{"formula": "Li2TlAsBr6", "sg": "R-3, rhombohedral", "xc": "DFT (r2SCAN)", "lowest optical phonon at the zone centre (negative if imaginary) [cm⁻¹]": 30.61, "mean electronic relative permittivity": 4.128, "long-wavelength refractive index (mean over directions)": 2.032}
{"formula": "LaAg5", "sg": "P6/mmm, hexagonal", "xc": "DFT (r2SCAN)", "lattice constant a [Å]": 5.610, "lattice constant c [Å]": 4.674, "density [g/cm³]": 8.842, "mean distance to the nearest neighbour [Å]": 2.890}
{"formula": "Lu2AlInO6", "sg": "P21/c, monoclinic", "xc": "DFT-PBEsol", "elastic Debye temperature [K]": 452.5}
{"formula": "La2CoNiO6", "sg": "R-3, rhombohedral", "xc": "r2SCAN+SOC", "density of states within about 0.2 eV of the Fermi level [states/eV per atom]": 0.652, "largest spin moment on one atom [μB]": 1.466, "largest orbital moment on one atom, in size [μB]": 0.168}
{"formula": "thortveitite-type lutetium pyrosilicate", "case": "+3% biaxial strain in the (100) plane", "xc": "r2SCAN+D4", "calculated band gap [eV]": 5.22, "measured": "unstrained Lu2Si2O7 (C2/m): optical gap = 7.15 eV (10 K, exciton peak in synchrotron VUV luminescence excitation)"}
{"formula": "LaIrGa3", "sg": "I4mm, tetragonal", "xc": "SOGGA", "density of states within about 0.2 eV of the Fermi level [states/eV per atom]": 0.558}
{"formula": "Ti3Ir2Ga3", "sg": "P-62m, hexagonal", "xc": "MACE-MPA-0 (machine-learned potential)", "bulk modulus [GPa]": 134}
{"formula": "BaZn2Sn", "sg": "R-3m, rhombohedral", "xc": "r2SCAN+SOC", "volume [Å³ per atom]": 27.3}
{"formula": "SnSi7", "sg": "Cm, monoclinic", "xc": "GFN1-xTB (tight binding)", "calculated smallest direct gap [eV]": 0.496}
{"formula": "Ni3Si", "sg": "Pm-3m", "case": "-1% uniaxial strain along [110]", "xc": "hybrid DFT (HSE06)", "remark": "without LO-TO splitting", "highest zone-center phonon frequency [cm⁻¹]": 341}
{"formula": "ZnAl2GeO6", "sg": "R3, rhombohedral", "xc": "rigid-ion Morse (force field)", "volume [Å³ per atom]": 9.0}
{"formula": "LaMnGa", "sg": "P4/nmm, tetragonal", "xc": "hybrid DFT (HSE06)", "remark": "not the ground state", "density of states within about 0.2 eV of the Fermi level [states/eV per atom]": 0.594, "spin polarisation near the Fermi level [%]": -0.24, "largest spin moment on one atom [μB]": 4.439}